First-principles data

1. Ga2Zr (Cmmm), (010) facet, 19.2 Å thin film: r²SCAN average nearest-neighbor distance 2.776 angstrom, film thickness measured between the outermost atomic centers 17.35 angstrom, shortest nearest-neighbor distance 2.715 angstrom
2. CuNiMg2 (Fm-3m): HSE06 (remark: doubtful: it includes the strain energy of another functional's geometry) ΔH_f -0.1 eV/atom
3. AlCu4Sr2Ge3 (P-4m2): r2SCAN+SOC DOS near E_F (about ±0.4 eV) 0.399 states/eV per atom
4. Pb2MgSSe2 (P3m1), neutral Pb_S defect, 24-atom supercell: AM05 (remark: doubtful: the moment doesn't fit the electron count, so bands are partly filled on this k-mesh) total spin magnetic moment of the cell 1.665 μB, largest atomic spin magnetic moment 0.297 μB
5. In2ScYN4 (I-4m2), (100) facet, 11.8 Å thin film: vdW-DF3-opt1 IP 4.2 eV
6. B11 TiAu (P4/nmm), Pb substituting for Au, 1 in 16: PET-OMAD-S (machine-learned potential) energy of substitution 1.5 eV
7. NpPd2Ge2 (I4/mmm): PET-OMat-S (machine-learned potential) volume per atom 19 A^3/atom
8. Zr2Se3Te, neutral V_Se defect (site 1 of 3) in a sheet, 36-atom supercell: PBEsol (remark: doubtful) work function Φ 4.8 eV
9. Y2C3N6 (C2/m), Sm_Y defect, 1-in-6 replacement: PBEsol calculated largest energy gap near the Fermi level 2.016 eV, calculated electronic gap between occupied and empty levels 0.090 eV
10. ThNiAl (P-62m), (10-10) surface, 18.0 Å film: MGGAC DOS near E_F (about ±0.2 eV) 0.536 states/eV per atom
11. calcium molybdate (CaMoO4) (P4/nbm): HSE06 volume per atom 13 A^3/atom [measured: CaMoO4 (I41/a): volume = 12.98 Å³/atom (diffraction)]
12. Sn2SiGeO6 (C2/m): LDA (remark: doubtful: it includes the strain energy of another functional's geometry) ΔH_f -1.9 eV/atom